Computed values

Compound & Space group & Case & Functional & Remark & Highest phonon wavenumber at q = 0 (without LO–TO splitting) [cm-1] & experiment \\
\hline
CsKIn2Pb2 & P4mm, #99 & - & HISS & without LO-TO splitting & 130 & - \\
Ga4NAs2Sb & I-42m, #121 & at 1 GPa & r2SCAN & without LO-TO splitting & 534 & - \\
Rb2Zn2OSe2 & C2/m & +2% uniaxial strain along [100] & r²SCAN+D3(BJ) & without LO-TO splitting & 634 & - \\
Ta2Cr3Mn & R-3m, #166 & on the lattice of Ta2V3Mn & HSE06 & without LO-TO splitting & 340 & - \\
WRu2Cu & Fm-3m, #225 & - & r2SCAN & without LO-TO splitting & 223 & - \\
ilmenite NiTiO3 & - & -1.5% uniaxial strain along [0001] & SevenNet-l3i5 (machine-learned potential) & not the ground state; without LO-TO splitting & 661 & unstrained NiTiO3 (R-3): highest zone-centre phonon = 705 cm⁻¹ (powder, Raman spectroscopy) \\
CuHf3N4 & Pm-3m, #221 & - & PET-OMAD-S (machine-learned potential) & without LO-TO splitting & 557 & - \\
Sr2PtH4 & I4/mmm & - & optB88-vdW & without LO-TO splitting & 1981 & - \\
AgIn2Sn & P4mm, #99 & - & PBEsol & without LO-TO splitting & 118 & - \\
NO2 & Im-3, #204 & at 4 GPa & r²SCAN+D3(BJ) & without LO-TO splitting & 1819 & NO2 (Im-3) at ambient pressure: highest zone-centre phonon = 1724 cm⁻¹ (Raman) \\
Hf2CrN & R-3m, #166 & - & PET-OMat-S (machine-learned potential) & without LO-TO splitting & 454 & - \\
Mg3Zn3Se4Te2 & P3m1, #156 & - & PBEsol & without LO-TO splitting & 306 & - \\
InAl4PSb4 & R3m, #160 & - & PBEsol & without LO-TO splitting & 412 & - \\
Mg2CdZnTe4 & Cm & -0.75% uniaxial strain along [010] & r2SCAN & without LO-TO splitting & 268 & - \\
Sc2CuIn & P4/mmm & - & SG4 & without LO-TO splitting & 233 & - \\
Ba2CuO2F2 & I4/mmm, #139 & - & r2SCAN & without LO-TO splitting & 530 & - \\